{"formula": "C1 Er4 Pb2", "sg": "I4/mmm", "xc": "r²SCAN", "remark": "4f moments left out", "net magnetic moment μ [μB per atom]": 0.00}
{"formula": "Ag2ZnSnSeS3", "sg": "Cm", "xc": "r2SCAN+rVV10", "net magnetic moment μ [μB per atom]": 0.00}
{"formula": "PtVO4", "sg": "I41md", "xc": "r2SCAN+U", "net magnetic moment μ [μB per atom]": 0.00}
{"formula": "B6 Ba6 Cr1 O18 Sc1", "sg": "R-3", "xc": "HSE", "remark": "the magnetic order is undecided", "net magnetic moment μ [μB per atom]": 0.09}
{"formula": "cubic perovskite EuTiO3", "lab value": "EuTiO3 (perovskite, slightly tetragonal at low temperature, I4/mcm): saturation moment per atom = 1.346 μB (powder, SQUID magnetometry)", "xc": "r2SCAN+rVV10", "net magnetic moment μ [μB per atom]": 0.00}
{"formula": "CaMnCl4", "sg": "P2/c", "xc": "r2SCAN+U+rVV10", "remark": "the magnetic order is undecided", "net magnetic moment μ [μB per atom]": 0.00}
{"formula": "Al1 Gd3 O1", "sg": "P4/mbm", "xc": "r²SCAN", "net magnetic moment μ [μB per atom]": 4.54}
{"formula": "ordered InTe0.5S0.5", "sg": "P-6m2", "xc": "r2SCAN+rVV10", "net magnetic moment μ [μB per atom]": 0.00}